DFT results

Compound & Symmetry & Case & measured & Method & Remark & Result \\
\hline
Ge1 Pt2 Si1 & Pmn2$_1$, #31 & shear strain of +3.6% between the [001] and [100] directions & - & MS2 & - & density of states N(E) averaged over approximately E$_F$ ± 0.2 eV 0.236 states/eV per atom \\
As1 Nb1 P1 Ta1 & Imm2, #44 & ε$_{biax}$ = -0.75% in the (001) plane & - & GGA-PBE & doubtful: the average over energy may be far from the value at the Fermi level itself, and can even change the other way & density of states N(E) averaged over approximately E$_F$ ± 0.2 eV 0.167 states/eV per atom \\
ruthenium nickel silicide RuNiSi$_4$ & R-3m, #166 & - & - & SCAN & - & density of states N(E) averaged over approximately E$_F$ ± 0.2 eV 0.329 states/eV per atom \\
KScRu2O6 & P4/mmm & - & - & GGA-PBEsol & - & density of states N(E) averaged over approximately E$_F$ ± 0.2 eV 0.578 states/eV per atom \\
rock-salt YS & Fm-3m & - & shear modulus 48.88 GPa (NaCl type, polycrystal), Young's modulus 125.5 GPa (single crystal, isotropic average of ultrasonic single-crystal elastic constants), C11 250 GPa, C12 20 GPa & optB88-vdW & - & density of states N(E) averaged over approximately E$_F$ ± 0.2 eV 0.443 states/eV per atom; average v$_F$ 9.067 10⁵ m/s; modulus of rigidity (Hill average) 45.87 GPa; VRH-averaged elastic modulus E 119.3 GPa; C11 250.8 GPa; C12 24.57 GPa \\
Se3 Ta1 Te1 Zr1 & P3m1, #156 & in the TaMoSe$_3$Te lattice & - & rev-vdW-DF2 & - & density of states N(E) averaged over approximately E$_F$ ± 0.2 eV 0.778 states/eV per atom \\
B2 TiRu & Pm-3m, #221 & at 6 GPa & - & GGA-PBE & - & density of states N(E) averaged over approximately E$_F$ ± 0.2 eV 0.256 states/eV per atom; average v$_F$ 7.291 10⁵ m/s \\
S1 Te1 Ti1 & P6$_3$mc, #186 & - & - & GGA-PBE & doubtful & density of states N(E) averaged over approximately E$_F$ ± 0.2 eV 0.457 states/eV per atom \\
rutile MoO2 & P42/mnm & - & - & GGA-PBEsol & - & density of states N(E) averaged over approximately E$_F$ ± 0.2 eV 0.535 states/eV per atom; spin polarization near E$_F$ 31.56 %; maximum spin magnetic moment on a single atom 1.651 Bohr magnetons \\
Ag1 Na2 O4 Sb1 & P-6m2, #187 & - & - & GGA-PBE & - & density of states N(E) averaged over approximately E$_F$ ± 0.2 eV 0.232 states/eV per atom \\
ZrSiGe2 & P3m1 & - & - & GGA-PBEsol & - & density of states N(E) averaged over approximately E$_F$ ± 0.2 eV 0.492 states/eV per atom; average v$_F$ 2.054 10⁵ m/s \\
C3 Ge2 Si5 & I-4m2, #119 & ε$_{biax}$ = -0.8% in the (001) plane & - & GGA-PBEsol & - & density of states N(E) averaged over approximately E$_F$ ± 0.2 eV 0.231 states/eV per atom; average in-plane normal stress (+ tensile, − compressive) -1.622 GPa \\